{"compound": "Sc2HfCu3", "space_group": "#65", "method": "r²SCAN", "atomic volume [Å³ per atom]": 16.9}
{"compound": "Ba6Cd2In", "space_group": "#69", "method": "r²SCAN", "atomic volume [Å³ per atom]": 47.7}
{"compound": "Th2GeSe", "space_group": "#166", "method": "r²SCAN+rVV10", "atomic volume [Å³ per atom]": 27.2}
{"compound": "Ni6GeAs", "space_group": "#123", "method": "r²SCAN", "atomic volume [Å³ per atom]": 11.1}
{"compound": "Sc2AgZn", "space_group": "#51", "method": "r²SCAN", "atomic volume [Å³ per atom]": 19.2}
{"compound": "CsBC4N4", "space_group": "#88", "expt.": "volume = 20.44 Å³/atom (293 K, diffraction)", "method": "r²SCAN", "atomic volume [Å³ per atom]": 20.5}
{"compound": "In12Ga2Sn5", "space_group": "#12", "method": "r²SCAN", "atomic volume [Å³ per atom]": 26.8}
{"compound": "AcBi2O4Br", "space_group": "#123", "method": "r²SCAN", "atomic volume [Å³ per atom]": 19.3}
{"compound": "AgNiF6", "space_group": "#14", "method": "r²SCAN+U", "atomic volume [Å³ per atom]": 12.4}
{"compound": "Y8Sb3PTe4", "space_group": "#166", "method": "r²SCAN+rVV10", "atomic volume [Å³ per atom]": 28.5}
{"compound": "Ba2Pd3In", "space_group": "R-3m", "method": "r²SCAN", "atomic volume [Å³ per atom]": 23.7}
{"compound": "Ba5InGa5", "space_group": "P-6m2", "method": "r²SCAN", "atomic volume [Å³ per atom]": 32.4}
{"compound": "C16H14N2O10", "space_group": "#2", "expt.": "volume = 10.25 Å³/atom (298 K, diffraction)", "method": "r²SCAN+rVV10", "atomic volume [Å³ per atom]": 9.2}
{"compound": "C4H5N3O5", "space_group": "#2", "expt.": "volume = 9.84 Å³/atom (170 K, diffraction)", "method": "r²SCAN+rVV10", "atomic volume [Å³ per atom]": 9.2}
{"compound": "RbBrCl2", "space_group": "#166", "method": "r²SCAN+rVV10", "atomic volume [Å³ per atom]": 29.2}
{"compound": "BiSn3Te6", "space_group": "#11", "method": "r²SCAN+rVV10", "atomic volume [Å³ per atom]": 34.1}
{"compound": "Sr4Rh2CuZn", "space_group": "#187", "method": "r²SCAN+rVV10", "atomic volume [Å³ per atom]": 31.3}
{"compound": "NiPt2Al4", "space_group": "#166", "method": "r²SCAN", "atomic volume [Å³ per atom]": 14.8}
{"compound": "K4PbPu3O12", "space_group": "#229", "method": "r²SCAN", "atomic volume [Å³ per atom]": 16.0}
{"compound": "Bi3ScTi3O12", "space_group": "Pc", "method": "r²SCAN", "atomic volume [Å³ per atom]": 12.4}
{"compound": "Ba4Te3Br2", "space_group": "C2/m", "method": "r²SCAN+rVV10", "atomic volume [Å³ per atom]": 46.0}
{"compound": "C9H10NO12Pr", "space_group": "#2", "method": "r²SCAN+rVV10", "atomic volume [Å³ per atom]": 9.3}
{"compound": "KNpO3", "space_group": "#62", "method": "r²SCAN+U", "atomic volume [Å³ per atom]": 15.9}
{"compound": "LaRh2Sn", "space_group": "#194", "method": "r²SCAN", "atomic volume [Å³ per atom]": 21.1}